Computed values

Formula; Symmetry; System; Theory; Remark; Result; experiment
TaNbS8; P422; -; MACE-MPA-0 (machine-learned potential); -; bulk modulus K 54 GPa; -
Fe-Pt-Ni compound Fe5Pt3Ni2; P4/mmm; +0.75% uniaxial strain parallel to [100]; PBEsol; -; net magnetic moment μ 1.61 Bohr magnetons per atom; -
Hf3ZrSe8 (hafnium zirconium selenide); I-42m; -; PBEsol; -; V/N 23.1 Å³/atom; -
BrPTa; P-3m1; -; PBE; -; calculated E_gap 0.00 eV; -
Ru-Co compound RuCo; Cm; -; PBEsol; -; "smallest first-neighbour distance of cobalt 2.480 Å; distance from Co to its farthest first-shell neighbor 2.634 Å"; -
Ta (elemental tantalum); Im-3m; pressurized to 20 GPa; AM05; -; V/N 16.2 Å³/atom; Ta (Im-3m) at ambient pressure: volume = 18.06 Å³/atom (diffraction)
gamma′-trinickel aluminide; Pm-3m; -; PET-OMat-S (machine-learned potential); without LO-TO splitting; highest optical phonon frequency at Γ 331 cm⁻¹; -
tetragonal zirconium(IV) oxide; -; -; r²SCAN; -; "a 3.601 Å; lattice constant c 5.228 Å; ρ 6.035 g/cm³; mean nearest-neighbour distance 2.074 Å"; a = 5.11 Å (tetragonal, face-centred fluorite-type cell), density = 6.1 g/cm³ (tetragonal, theoretical density)
Cu8S5Se3; P3m1; -; PBEsol; -; electronic DOS in a window of about ±0.4 eV centered on the Fermi energy 0.764 states/eV per atom; -
GeSe (germanium(II) selenide); -; two-dimensional crystal, uniaxially strained by +1.5% along a shortest lattice vector; PBEsol; -; lowest ω_opt(Γ) (< 0 if imaginary) 47.11 cm⁻¹; -
HgPdSi2 (mercury palladium silicide); Cmcm; -; PET-OMat-S (machine-learned potential); -; formation energy 0.01 eV/atom; -
Ta2O5 (ditantalum pentoxide); Cmmm; -; PBE; -; lowest ω_opt(Γ) (< 0 if imaginary) -36.67 cm⁻¹; -
Mg4ZnO5 (magnesium zinc oxide); I4/m; -; LDA; -; average electron effective mass 0.33 m₀; -
SrCd2As2 (strontium cadmium arsenide); P-3m1; lattice parameters set to SrCd2Sb2 values; PBE; without LO-TO splitting; highest optical phonon frequency at Γ 122 cm⁻¹; -
La-Pt-In compound LaPt4In; F-43m; (001) biaxial strain, ε = +0.5%; PBEsol; -; "electronic DOS in a window of about ±0.2 eV centered on the Fermi energy 0.472 states/eV per atom; ΔE vs. the undeformed cell 0.594 meV atom⁻¹; average of the two in-plane principal stresses (tension taken as positive) 1.016 GPa"; -
ZnTe (zinc telluride); -; -; PET-MAD-S 1.6 (machine-learned potential); -; "v_L (polycrystal) 3.768 km s⁻¹; aggregate shear-wave velocity V_S 2.079 km s⁻¹; Debye temperature derived from elastic moduli 225.7 K"; longitudinal speed of sound = 3.8 km/s (298 K), Debye temperature = 225 K (from low-temperature elastic constants, on a single crystal)
Y-Nb-Co-Au compound YNbCoAu; Amm2; +1.5% strain along [001], no Poisson relaxation; PBEsol; -; "electronic DOS in a window of about ±0.2 eV centered on the Fermi energy 0.513 states/eV per atom; mean magnitude of the group velocity on the Fermi surface 3.458 10⁵ m/s; ΔE vs. the undeformed cell 1.579 meV atom⁻¹; σ_uniaxial (tensile > 0) 1.971 GPa"; -
bcc indium metal; -; -; PBE; -; "ρ 6.882 g/cm³; mean nearest-neighbour distance 3.302 Å; a 3.812 Å; mean distance d_avg of the 8 nearest atoms from the In site 3.302 Å"; In (distorted ccp, I4/mmm): density = 7.31 g/cm³
1T-iridium ditelluride; -; -; r²SCAN+D3(BJ); -; V/N 24.2 Å³/atom; IrTe2 (C2): volume = 23.77 Å³/atom (100 K, diffraction)
Ta2Si (ditantalum silicide); I4/mcm; (001) biaxial strain, ε = +0.5%; PET-OMAD-S (machine-learned potential); -; "ΔE vs. the undeformed cell 0.723 meV atom⁻¹; average of the two in-plane principal stresses (tension taken as positive) 1.456 GPa"; -
HfZrSe4 (hafnium zirconium selenide); -; two-dimensional crystal, uniaxially strained in-plane by +1.2%, normal to a shortest lattice vector; PBEsol; -; conduction band minimum below the vacuum level 5.15 eV; -
CaMgZn4As4 (calcium magnesium zinc arsenide); P2/m; -; PET-OMAD-S (machine-learned potential); -; lowest ω_opt(Γ) (< 0 if imaginary) 60.72 cm⁻¹; -
Hg4Mg2S3Te3; P3m1; -; PET-OMat-S (machine-learned potential); -; "Voigt–Reuss–Hill shear modulus 13.83 GPa; E_Hill 37.13 GPa; elastic stiffness c11 60.00 GPa; elastic stiffness c12 32.98 GPa; elastic stiffness c13 24.93 GPa; elastic stiffness c33 66.99 GPa"; -
LiNaO6TaV; R3; (11-20) biaxial strain, ε = -2.4%; LDA; -; calculated E_gap 2.06 eV; -
LaLuO3 (lanthanum lutetium oxide); P3m1; -; PBEsol; doubtful; average electron effective mass 1.43 m₀; -
γ-phosphorus(V) nitride; -; -; PBEsol; -; distance from P to its farthest first-shell neighbor 1.747 Å; -
Ca-Ho-Pd compound CaHoPd2; Fm-3m; -; PBE; not the ground state; "mean magnitude of the group velocity on the Fermi surface 0.406 10⁵ m/s; spin polarization near the Fermi level -95.22 %; largest on-site spin moment 3.599 μ_B"; -
AlCuO12Sb4; P2/m; -; PBE; -; formation energy -1.33 eV/atom; -
CrFeRh4Ge2 (chromium iron rhodium germanide); R-3m; -; PBEsol; -; "a 4.246 Å; lattice constant c 20.61 Å; ρ 10.29 g/cm³; mean nearest-neighbour distance 2.552 Å"; -
AgCu; P3m1; -2.25% biaxial strain in the (11-20) plane, other dimensions held; PBEsol; -; "electronic DOS in a window of about ±0.2 eV centered on the Fermi energy 0.280 states/eV per atom; mean magnitude of the group velocity on the Fermi surface 11.16 10⁵ m/s; average of the two in-plane principal stresses (tension taken as positive) -7.586 GPa"; -
hcp copper; -; -; PBEsol; -; "ρ 9.289 g/cm³; mean nearest-neighbour distance 2.512 Å; a 2.512 Å; lattice constant c 4.156 Å; mean distance d_avg of the 12 nearest atoms from the Cu site 2.523 Å"; Cu (fcc, Fm-3m): density = 8.9 g/cm³
Cd2SO; P4/mmm; +1% biaxial strain in the (110) plane; PBEsol; -; V/N 16.6 Å³/atom; -